DFT results

Calculations on the lanthanum palladium arsenide LaPdAs [F-43m] (same cell size and shape as LaPdSb) with SCAN+rVV10 yield a calculated energy band gap of 0.41 eV. Calculations on the sodium iridium telluride NaIrTe$_{2}$ [P6$_{3}$/mmc] with PBE0 yield a calculated energy band gap of 1.70 eV. Calculations on Lu3As2S [P-3m1] (on the lattice of Sc3As2S) with DFT (PBEsol) yield a calculated energy band gap of 0.00 eV. With HSE12+SOC, we obtain for intermetallic Ag$_{3}$CuAl$_{2}$ [Pm] a calculated energy band gap of 0.00 eV. Calculations on SiS2 [Pna21] with BLYP yield a calculated energy band gap of 3.04 eV. With DFT (LDA), we obtain for InGeSb [Cm] (on the lattice of InGeBi) a calculated energy band gap of 0.00 eV. Calculations on Ba3AlO4F [I4/mcm] with DD-r2SCANH yield a calculated energy band gap of 6.86 eV. With hybrid DFT (HSE06), we obtain for GaIn$_{2}$P$_{2}$Sb [P3m1] a calculated energy band gap of 0.00 eV. With hybrid DFT (HSE06), we obtain for LaScPt2Zn [I-4m2] (+3% biaxial strain in the (001) plane) a calculated energy band gap of 0.00 eV. Calculations on BaGe$_{2}$Br$_{6}$ [C2/m] (same cell size and shape as PbGe$_{2}$Br$_{6}$) with DD-RSH-CAM yield a calculated energy band gap of 3.93 eV. With MS2, we obtain for SiC [Cmmm] ((001) in-plane biaxial strain of -0.8%) a calculated energy band gap of 0.00 eV. Experiment gives unstrained SiC (α (hexagonal), P63mc) a band gap of 2.9 eV. Calculations on the cerium copper silicide CeCuSi [P6$_{3}$/mmc] with hybrid DFT (HSE06) yield a calculated energy band gap of 0.00 eV. Calculations on intermetallic ScPdCuSn [F-43m] with HSE12s+SOC yield a calculated energy band gap of 0.00 eV. Calculations on the lutetium sodium gallium sulfide LuNa$_{2}$GaS$_{4}$ [I-4] with hybrid DFT (HSE06) yield a calculated energy band gap of 4.24 eV. With PBEsol+DMFT, we obtain for the vanadium sulfide V$_{3}$S$_{2}$ [I4/mmm] a calculated energy band gap of 0.00 eV. With DFT (PBEsol), we obtain for PtNiSi2 [Pmn21] a calculated energy band gap of 0.00 eV. Calculations on Ba$_{2}$SeH$_{2}$ [P-3m1] (same cell size and shape as Sr$_{2}$SeH$_{2}$) with WC yield a calculated energy band gap of 1.74 eV. With hybrid DFT (HSE06), we obtain for V$_{2}$W$_{4}$CN [P-3m1] a calculated energy band gap of 0.00 eV. With AM05, we obtain for MgAuAgIn [F-43m] a calculated energy band gap of 0.00 eV. Calculations on the titanium tantalum carbide TiTaC$_{2}$ [P4mm] with MS2 yield a calculated energy band gap of 0.00 eV. With hybrid DFT (HSE06), we obtain for the indium arsenide In$_{3}$As$_{2}$ [R-3m] (same cell size and shape as Sc$_{3}$As$_{2}$) a calculated energy band gap of 0.00 eV. With HSE12s, we obtain for intermetallic V$_{4}$CrW [P2/m] a calculated energy band gap of 0.00 eV. Calculations on Al3BAs4 [Pmm2] (on the lattice of Al3BP4) with hybrid DFT (HSE06) yield a calculated energy band gap of 1.21 eV. With hybrid DFT (HSE06), we obtain for intermetallic V$_{2}$Ni$_{2}$PtPd [Pmm2] a calculated energy band gap of 0.00 eV. Calculations on intermetallic PdInNiSn$_{2}$ [P3m1] with DFT (r2SCAN) yield a calculated energy band gap of 0.00 eV. With hybrid DFT (HSE06), we obtain for CaAl2O4 [P21/m] (+1.6% biaxial strain in the (001) plane, other dimensions held) a calculated energy band gap of 6.78 eV. With DFT (PBEsol), we obtain for InCuTeS [Cc] a calculated energy band gap of 0.16 eV. Calculations on SnSb$_{2}$Te$_{4}$ [R-3m] with hybrid DFT (HSE06) yield a calculated energy band gap of 0.46 eV. With mBJ, we obtain for ZnInGaSnN4 [Pm] a calculated energy band gap of 0.41 eV. With hybrid DFT (HSE06), we obtain for In$_{3}$ZnAsTe$_{4}$ [P1] (same cell size and shape as ZnIn$_{3}$AsSe$_{4}$) a calculated energy band gap of 1.68 eV. Calculations on TiAs [P-6m2] (-1% biaxial strain in the (0001) plane) with HSE12s yield a calculated energy band gap of 0.00 eV. Experimentally, unstrained TiAs (P63/mmc) has a band gap of 0 eV (metallic, no gap). Calculations on Hg$_{2}$Li$_{2}$RbCsS$_{4}$ [Cmm2] with evGW0@PBEsol yield a calculated energy band gap of 4.07 eV.